In the lab, unstrained LiTaO3 (R3c) shows a smallest direct gap of 4.9 eV (298 K). LDA predicts that ferroelectric LiTaO3 (R3c) (+2.25% biaxial strain in the (0001) plane) has a theoretical E_g (direct) of 3.628 eV.
As measured, PbSr (Cmcm) has a volume of 35.66 Å³/atom (diffraction). PBE gives PbSr (Cmcm) an atomic volume of 37.4 Å³/atom.
PBE+D3(BJ) predicts that WSTe (P-6m2) has a lattice parameter a of 3.313 Å, a length of lattice vector c of 12.97 Å, a mass density of 9.252 g cm⁻³ and a ⟨d_NN⟩ of 2.572 Å.
HSE06@PBE predicts that ordered Ga0.875Al0.125N (Cm) (-1% uniaxial strain parallel to [010]) has a theoretical band gap E_g of 3.20 eV.
HSE06 predicts that ZnAg2O2 (P21/c) (in the Na2ZnO2 lattice) has a theoretical E_g (direct) of 0.368 eV.
optB88-vdW gives Ni2Co3Mn3N2 (Pmmm) a density of electronic states g(E) within roughly 0.2 eV on either side of the Fermi level of 0.954 states/eV per atom, a spin polarization near E_F of -11.92 % and a highest spin moment of any atom of 2.436 μ_B.
MACE-MPA-0 (machine-learned potential) predicts that Sn3MgO4 (P4mm) (remark: doubtful: it includes the strain energy of another functional's geometry) has a ΔE_f of -1.66 eV/atom.
PBEsol predicts that InGaN2 (Cm) (-1.5% uniaxial strain along [001]) has an atomic volume of 13.2 Å³/atom.
PBE+U predicts that V4K2O9 (C2/m) has an atomic volume of 13.6 Å³/atom.
r2SCAN+rVV10 gives AlIn2B3As6 (P-6) (remark: doubtful) a density of electronic states g(E) within roughly 0.4 eV on either side of the Fermi level of 0.080 states/eV per atom.
r²SCAN predicts that NbTaCN (P3m1) (-2.4% uniaxial strain parallel to [0001]) has a lattice parameter a of 3.011 Å, a length of lattice vector c of 5.594 Å, a mass density of 11.34 g cm⁻³, a ⟨d_NN⟩ of 2.224 Å, a shortest N–X distance (X in the first shell) of 2.235 Å and a maximum distance from N to its first-shell neighbors of 2.246 Å.
PBE+D3 predicts that Ag2SeS (R-3m) has a ΔE_f of -0.05 eV/atom.
LDA gives InScZrC (P-6m2) a density of electronic states g(E) within roughly 0.2 eV on either side of the Fermi level of 0.627 states/eV per atom.
PBEsol predicts that orthorhombic MoGe2 (+2.4% uniaxial strain parallel to [100]) has a maximum distance from Mo to its first-shell neighbors of 2.859 Å and a mean transverse strain ε_trans of -0.561 %.
SevenNet-l3i5 (machine-learned potential) predicts that PbAsO3 (Fm-3m) has an atomic volume of 12.9 Å³/atom.
rigid-ion Morse (force field) predicts that cubic SrTiO3 (Pm-3m) (+1% uniaxial strain along [001]) has a lowest zone-centre optic mode frequency (negative when imaginary) of 166.9 cm⁻¹.
PBEsol gives Ti3Co3Ge2Si (P-6) (at 12 GPa) a lattice parameter a of 5.917 Å, a length of lattice vector c of 3.662 Å, a mass density of 7.385 g cm⁻³, a ⟨d_NN⟩ of 2.354 Å, a shortest Ge–X distance (X in the first shell) of 2.316 Å and a maximum distance from Ge to its first-shell neighbors of 2.578 Å.
PBE gives V2S5 (Cmmm) a density of electronic states g(E) within roughly 0.2 eV on either side of the Fermi level of 0.515 states/eV per atom, a spin polarization near E_F of 15.06 %, a highest spin moment of any atom of 0.633 μ_B and a relative energy vs. the I4/mmm polymorph of -54.18 meV per atom.
Tersoff (force field) predicts that 4H-Ge (ε_biax = +3% in the (0001) plane) has a strain energy E_s of 21.96 meV per atom and an average in-plane stress (tensile positive) of 4.911 GPa.
SevenNet-l3i5 (machine-learned potential) predicts that Ni8AuFe3 (Pmmm) (remark: without LO-TO splitting) has a maximum zone-center phonon frequency (no LO-TO splitting) of 276 cm⁻¹.
PBEsol gives GaInO3 (R32) an elastic modulus C33 of 260.4 GPa, an elastic modulus C44 of 67.67 GPa, a ν_VRH of 0.326, a longitudinal acoustic velocity (polycrystalline average) of 6.476 km/s, a polycrystalline shear wave velocity of 3.294 km/s and a Θ_D (elastic) of 491.5 K.
PBE gives Pb3CoS4 (Cmmm) (in the SnPb3S4 lattice) a net spin moment of 0.37 μB/atom.
MACE-MPA-0 (machine-learned potential) gives In4YN5 (C2/m) (in the YSc4N5 lattice) a lowest zone-centre optic mode frequency (negative when imaginary) of 110.8 cm⁻¹.
CHGNet 0.3.0 (machine-learned potential) gives diaboleite (H4Pb2CuO4Cl2) (+2% biaxial strain in (001), no Poisson relaxation) a strain energy E_s of 2.532 meV per atom and an average in-plane stress (tensile positive) of 1.193 GPa.
MACE-MPA-0 (machine-learned potential) predicts that IrCoNi2Si4 (Pm) (remark: without LO-TO splitting) has a maximum zone-center phonon frequency (no LO-TO splitting) of 395 cm⁻¹.
rigid-ion Morse (force field) gives ordered Sn0.25Ge0.5Si0.25O2 (P2/m) a lowest zone-centre optic mode frequency (negative when imaginary) of -118.1 cm⁻¹.
PBEsol gives ordered Ge0.5Sn1.5SiN4 (C2) (ε_biax = -0.75% in the (001) plane) a harmonic mean of the directional hole effective masses of 1.397 m_0, a strain energy E_s of 1.606 meV per atom and an average in-plane stress (tensile positive) of -2.290 GPa.
PET-OMat-S (machine-learned potential) gives ZrSi4C5 (R3m) (remark: without LO-TO splitting) a maximum zone-center phonon frequency (no LO-TO splitting) of 867 cm⁻¹.
PET-OMat-S (machine-learned potential) gives AgCu4Al5 (C2/m) (remark: without LO-TO splitting) a maximum zone-center phonon frequency (no LO-TO splitting) of 368 cm⁻¹.
PBEsol gives WRu3O8 (Pmmm) a ΔE_f of -1.36 eV/atom.
LDA gives SnSi4C3Ge2 (R3m) an atomic volume of 15.0 Å³/atom.
As measured, ZnTe (P63mc) at ambient pressure has a volume of 27.59 Å³/atom (diffraction). SCAN gives wurtzite ZnTe (P63mc) (at 2 GPa) an atomic volume of 27.2 Å³/atom.